Computed values

Q: What does B3PW91 give for Ba2As3P3 (space group #8)?
A: The volume is 27 Å³/atom.

Q: What does r²SCAN+rVV10 give for Pd2SeS3 (space group Pc)?
A: The volume is 20 Å³/atom.

Q: What does PET-MAD-S 1.6 (machine-learned potential) give for YPo (space group #225)?
A: The volume is 32 Å³/atom.
Measurements on YPo (Fm-3m) find a volume of 30.53 Å³/atom (diffraction).

Q: What does PET-OMat-S (machine-learned potential) give for BeAg2SnTeS3 (space group P1)?
A: The volume is 24 Å³/atom.

Task: estimate the SevenNet-0 (machine-learned potential) result for Ta3WMo4Ru4Pt4 (space group #71).
Answer: volume 16 Å³/atom

Task: estimate the GGA-PBEsol result for KNaPH (space group #156).
Answer: volume 22 Å³/atom

Task: estimate the r²SCAN result for the V-W compound V4W3 (space group #139).
Answer: volume 14 Å³/atom

Task: estimate the r²SCAN result for IrRuRh4Ni2Al8 (space group #44).
Answer: volume 13 Å³/atom

Q: What does GGA-PBEsol give for the Sr-In-Bi compound SrIn2Bi (space group #59)?
A: The volume is 31 Å³/atom.

Task: estimate the PET-OMat-S+D3(BJ) (machine-learned potential) result for strontium calcium telluride (SrCa2Te3) (space group #71).
Answer: volume 33 Å³/atom

Q: What does r²SCAN give for Ta4CoNi (space group Cmme)?
A: The volume is 15 Å³/atom.

Q: What does MACE-MPA-0 (machine-learned potential) give for Ti8PbSi3N4 (space group R-3m)?
A: The volume is 13 Å³/atom.

Task: estimate the MACE-MPA-0 (machine-learned potential) result for the Zr-Cr-Zn compound Zr4CrZn3 (space group #123).
Answer: volume 18 Å³/atom

Task: estimate the GGA-PBEsol result for the Sc-Cu-Au-Al compound Sc6CuAuAl4 (space group #139).
Answer: volume 19 Å³/atom

Q: What does r²SCAN give for Si3C2Ge (space group #8)?
A: The volume is 14 Å³/atom.

Task: estimate the GGA-PBEsol result for GeSiO4 (space group Pc).
Answer: volume 16 Å³/atom

Task: estimate the GGA-PBEsol result for MgCdSSe (space group #6).
Answer: volume 25 Å³/atom

Task: estimate the PET-OMAD-S (machine-learned potential) result for lanthanum indium germanide (La6InGe2) (space group #189).
Answer: volume 29 Å³/atom

Q: What does PET-OMAD-S+D3(BJ) (machine-learned potential) give for CsPb2Cl5 (space group Immm)?
A: The volume is 29 Å³/atom.
Experimentally, CsPb2Cl5 (I4/mcm) has a volume of 30.19 Å³/atom (223 K, diffraction).

Task: estimate the GGA-PBEsol result for the Pd-Mg-Al compound Pd4Mg3Al (space group #229).
Answer: volume 15 Å³/atom

Task: estimate the r²SCAN result for cobalt zinc tin silicide (Co2Zn2SnSi) (space group #38).
Answer: volume 15 Å³/atom

Q: What does Stillinger-Weber (force field) give for Cd4S2TeSe (space group #82)?
A: The volume is 28 Å³/atom.

Q: What does PET-MAD-S 1.6 (machine-learned potential) give for strontium gallium germanide (Sr2Ga2Ge) (space group #12)?
A: The volume is 27 Å³/atom.

Task: estimate the HSE06+D3 result for hafnium tin selenide (Hf3SnSe8) (space group #10).
Answer: volume 26 Å³/atom

Task: estimate the GGA-PBEsol result for barium aluminum tin hydride (BaAlSnH) (space group #156).
Answer: volume 23 Å³/atom

Task: estimate the r²SCAN result for LaPdAl2Ge (space group C2).
Answer: volume 20 Å³/atom

Q: What does HISS give for titanium cobalt nickel germanide (Ti2CoNiGe2) (space group #26)?
A: The volume is 13 Å³/atom.

Task: estimate the r²SCAN result for the Hf-Co-Au compound Hf2CoAu (space group #11).
Answer: volume 18 Å³/atom

Q: What does r²SCAN give for the Ti-Cu-Ag compound TiCu3Ag5 (space group #44)?
A: The volume is 15 Å³/atom.

Q: What does GGA-PBEsol give for cobalt palladium hafnium germanide (CoPd5HfGe4) (space group #38)?
A: The volume is 15 Å³/atom.

Q: What does BEEF-vdW give for the Zr-Os compound Zr4Os (space group #2)?
A: The volume is 21 Å³/atom.

Q: What does r²SCAN give for barium nickel zinc germanide (BaNiZnGe2) (space group #22)?
A: The volume is 21 Å³/atom.